| formula | space group | case | functional | remark | result | expt. |
|---|---|---|---|---|---|---|
| orthorhombic Ag2O2Pd | Immm | T/K = 300 | r2SCAN meta-GGA | - | lattice thermal conductivity within one 100 nm grain (a) 8.7 W/(m K); lattice thermal conductivity within one 100 nm grain (b) 3.8 W/(m K); lattice thermal conductivity within one 100 nm grain (c) 0.68 W/(m K) | - |
| CsLiSO3·2H2O | Cm | holes | r2SCAN + spin-orbit coupling | - | Seebeck coefficient at 300 K (doping 1e+18 per cm³) 735 μV/K; Seebeck coefficient at 300 K (doping 1e+19 per cm³) 536 μV/K; Seebeck coefficient at 300 K (doping 1e+20 per cm³) 340 μV/K; Seebeck coefficient at 300 K (doping 1e+21 per cm³) 152 μV/K | - |
| tetragonal CuFSeSr | P4/nmm | hole carriers | HSE06 + spin-orbit coupling | - | highest power factor over relaxation time (with a coefficient of at least 100 microvolt per K, 300 K) 9.0 ×10¹⁰ W/(m K² s) | - |
| BiInS3 | Pnma | - | r2SCAN+rVV10 | - | rms displacement at 298 K (S, a) 0.109 Å; rms displacement at 298 K (S, b) 0.100 Å; rms displacement at 298 K (S, c) 0.100 Å | - |
| MAB phase AlB2Mn2 | - | B 1s, reference: ZrB2, in space group 191 | r2SCAN meta-GGA | - | binding energy from the Fermi level 187.68 eV; binding energy shift -0.22 eV; initial state part of the shift -0.05 eV; screening part of the shift -0.17 eV | - |
| monoclinic AuO | C2/c | T/K = 300 | r2SCAN meta-GGA | - | frequency below which heat is carried in 100 nm grains (50%) 83 cm-1; frequency below which heat is carried in 100 nm grains (90%) 177 cm-1 | - |
| Ca6SnO8 | Fm-3m | at 600 K | r2SCAN meta-GGA | - | median free path (heat carriers) 25 nm; median speed (heat carriers) 4.0 km/s; median lifetime (heat carriers) 5.5 ps | - |
| orthorhombic CuS2Y | Pnma | - | r2SCAN + spin-orbit coupling | - | undoped carriers of each sign (900 K) 2.4e+15 per cm³ | - |
| HfZrC2 | R-3m | - | r2SCAN meta-GGA | - | resistivity rise at 300 K 0.51 % per K; resistivity at 77 K 0.95 μΩ cm; resistivity of 8nm wire along best of three axes at 300 K 53 μΩ cm; current weighted mean free path at 300 K 22 nm; Drude lifetime at 300 K 27 fs; electronic thermal conductivity by Wiedemann Franz at 300 K 47 W/(m K) | - |
| hexagonal CsI3V | P6_3/mmc | T/K = 300 | r2SCAN+U+rVV10 | - | median free path (heat carriers) 5.3 nm; median speed (heat carriers) 1.3 km/s; median lifetime (heat carriers) 3.5 ps | - |
| GeSbTe3 | R-3 | electrons | r2SCAN + spin-orbit coupling | The undoped crystal's own electrons and holes change the coefficient by 10 μV/K or more up to 10¹⁸ per cm³ at 600 K and up to 10¹⁹ at 900 K, and the second set's often at heavier doping and lower temperature too. Those values hang on the gap, and on giving electrons and holes the same relaxation time. r2SCAN usually makes a gap too narrow. HSE06 gives these bands a gap of 0.34 eV | Seebeck coefficient at 300 K (doping 1e+18 per cm³) -206 μV/K; Seebeck coefficient at 300 K (doping 1e+19 per cm³) -81 μV/K; Seebeck coefficient at 300 K (doping 1e+20 per cm³) -95 μV/K; Seebeck coefficient at 300 K (doping 1e+21 per cm³) -46 μV/K | - |
| 1:2 ordered perovskite Ba3CoNb2O9 | - | - | HSE06 hybrid DFT | - | electronic permittivity 4.59; refractive index 2.14; birefringence 0.021; reflectance below the gap 0.132; electronic polarisability 26.8 Å³ per formula unit | - |
| monoclinic Ag2BaS2Se2Sn | C2 | - | r2SCAN + spin-orbit coupling | The undoped crystal's own electrons and holes change the coefficient by 10 μV/K or more up to 10¹⁸ per cm³ at 900 K, and the second set's often at heavier doping and lower temperature too. Those values hang on the gap, and on giving electrons and holes the same relaxation time. r2SCAN usually makes a gap too narrow. HSE06 gives these bands a gap of 1.14 eV | undoped Seebeck coefficient (third, 300 K) -290 μV/K; undoped Seebeck coefficient (third, 600 K) -149 μV/K; undoped Seebeck coefficient (third, 900 K) -88 μV/K | - |
| NH4I | P4/nmm | - | r2SCAN+rVV10 | - | highest phonon frequency 3301 cm-1; highest longitudinal phonon frequency at gamma 3301 cm-1; mean phonon frequency 1232 cm-1; Debye temperature of the mean phonon frequency 2364 K; widest phonon gap 1457 cm-1; zero point energy 229.2 meV/atom | NH4I (NaCl structure, Fm-3m): Debye temperature = 119 K (from elastic constants, from measured elastic constants) |
| ilmenite-type ZnSnO3 | R-3 | - | r2SCAN meta-GGA | - | mean phonon frequency (Zn) 164 cm-1; mean phonon frequency (Sn) 212 cm-1; mean phonon frequency (O) 448 cm-1 | - |
| monoclinic ordered Cs0.5Li0.5F | C2/c | - | r2SCAN meta-GGA | - | volume 18 Å³ per atom | volume = 17.88 Å³/atom (diffraction) |
| monoclinic HLiO4S | P2_1/c | - | r2SCAN+rVV10 | - | nearest neighbours (H–O) 1.00 Å; nearest neighbours (S–O) 1.44 Å; nearest neighbours (Li–O) 1.86 Å | - |
| tetragonal Te2Y | P4/nmm | - | PBEsol + spin-orbit coupling | - | resistivity rise at 300 K 0.34 % per K; resistivity at 77 K 6.2 μΩ cm; resistivity of 8nm wire along best of three axes at 300 K 47 μΩ cm; current weighted mean free path at 300 K 11 nm; Drude lifetime at 300 K 7.5 fs; electronic thermal conductivity by Wiedemann Franz at 300 K 25 W/(m K) | - |
| monoclinic MoO7TeZn2 | P2_1 | conduction electrons | r2SCAN + spin-orbit coupling | - | Seebeck coefficient at 600 K (doping 1e+18 per cm³) -742 μV/K; Seebeck coefficient at 600 K (doping 1e+19 per cm³) -543 μV/K; Seebeck coefficient at 600 K (doping 1e+20 per cm³) -348 μV/K; Seebeck coefficient at 600 K (doping 1e+21 per cm³) -167 μV/K | - |
| cubic ordered Mg0.75Cd0.25Te | P-43m | - | r2SCAN+rVV10 | - | rms displacement along one axis at 0 K (Mg) 0.064 Å; rms displacement along one axis at 0 K (Cd) 0.049 Å; rms displacement along one axis at 0 K (Te) 0.044 Å | - |
| rhombohedral Cu2MgSe2 | R-3m | - | HSE06 + spin-orbit coupling | - | undoped conductivity over relaxation time (a, 900 K) 0.0023 ×10¹⁸ per Ω m s; undoped conductivity over relaxation time (c, 900 K) 0.0022 ×10¹⁸ per Ω m s | - |
| cubic Se2Sn | Fd-3m | hole carriers | r2SCAN + spin-orbit coupling | The undoped crystal's own electrons and holes change the coefficient by 10 μV/K or more up to 10¹⁹ per cm³ at 600 K and up to 10²⁰ at 900 K, and the second set's often at heavier doping and lower temperature too. Those values, of which some even have their sign reversed, hang on the gap, and on giving electrons and holes the same relaxation time. r2SCAN usually makes a gap too narrow. HSE06 gives these bands a gap of 0.92 eV | Seebeck coefficient at 600 K (doping 1e+18 per cm³) 94 μV/K; Seebeck coefficient at 600 K (doping 1e+19 per cm³) 554 μV/K; Seebeck coefficient at 600 K (doping 1e+20 per cm³) 383 μV/K; Seebeck coefficient at 600 K (doping 1e+21 per cm³) 188 μV/K | - |
| α-SnS | Pnma | - | r2SCAN+rVV10 | - | rms displacement along one axis at 0 K (Sn) 0.044 Å; rms displacement along one axis at 0 K (S) 0.056 Å | - |
| monoclinic Ag2GeHgS4 | Pc | conduction electrons | HSE06 + spin-orbit coupling | - | Seebeck coefficient at 600 K (doping 1e+18 per cm³) -358 μV/K; Seebeck coefficient at 600 K (doping 1e+19 per cm³) -174 μV/K; Seebeck coefficient at 600 K (doping 1e+20 per cm³) -55 μV/K | - |
| monoclinic GeO5Y2 | P2_1/c | - | r2SCAN meta-GGA | - | calculated band gap 4.6 eV | - |
| monoclinic Bi2HfMgO6 | P2_1/c | - | r2SCAN meta-GGA | - | rms displacement at 298 K (Hf, a) 0.069 Å; rms displacement at 298 K (Hf, b) 0.070 Å; rms displacement at 298 K (Hf, c) 0.065 Å; rms displacement at 298 K (O, a) 0.088 Å; rms displacement at 298 K (O, b) 0.092 Å; rms displacement at 298 K (O, c) 0.093 Å | - |
| PdV2O6 | C2/c | holes | HSE06 + spin-orbit coupling | - | highest power factor over relaxation time (300 K) 7.1 ×10¹⁰ W/(m K² s); highest power factor over relaxation time (600 K) 15 ×10¹⁰ W/(m K² s); highest power factor over relaxation time (900 K) 20 ×10¹⁰ W/(m K² s) | - |
| orthorhombic AgFO2 | C222_1 | - | r2SCAN and HSE06 | - | elastic constant (C44) 4.3 GPa; elastic constant (C55) 15.0 GPa; elastic constant (C66) 1.4 GPa | - |
| Ca2GaSbSe5 | Cmc21 | at 300 K | r2SCAN+rVV10 | - | lattice thermal conductivity (a) 1.5 W/(m K); lattice thermal conductivity (b) 0.62 W/(m K); lattice thermal conductivity (c) 0.76 W/(m K) | - |
| trigonal C2PdRb2 | P-3m1 | - | r2SCAN meta-GGA | without LO-TO splitting | highest zone-center phonon frequency 1862 cm⁻¹ | highest zone-centre phonon = 1842 cm⁻¹ (powder, Raman) |
| orthorhombic AlCdF6Na | Pnma | T/K = 300 | r2SCAN meta-GGA | - | frequency below which heat is carried in 100 nm grains (50%) 60 cm-1; frequency below which heat is carried in 100 nm grains (90%) 515 cm-1 | - |
| Ba4Ga4SnSe12 | P-421c | at 300 K | r2SCAN+rVV10 | - | frequency below which heat is carried in 100 nm grains (50%) 32 cm-1; frequency below which heat is carried in 100 nm grains (90%) 80 cm-1 | - |